DFT results

Formula & Space group & System & Method & Remark & Result & measured \\
\hline
Sc3TiN4 & R-3m & - & r2SCAN & - & ΔE$_{f}$ -2.1 eV atom⁻¹ & - \\
Tl$_{3}$V$_{5}$O$_{14}$ & P31m & - & r2SCAN & - & mean atomic volume 15 Å^3/atom & volume 15.29 Å³/atom (296 K, diffraction) \\
ordered In$_{0.5}$Ga$_{1.5}$O$_{3}$ & Cm & - & HSE06 & - & calculated band-gap energy 3.4 eV & In0.5Ga1.5O3 (alloy): band gap 4.55 eV (film) \\
Ba$_{4}$HfTi$_{3}$O$_{12}$ & I4mm & (310)-oriented surface & r²SCAN+rVV10 & from the mean of two faces 0.7 eV apart; a learned potential puts a cut that couldn't be used 0.15 J/m² lower; the crystal distorts in a learned potential & electron affinity (semilocal DFT) 3.07 eV; VBM depth below vacuum (semi-local functional) 5.59 eV & - \\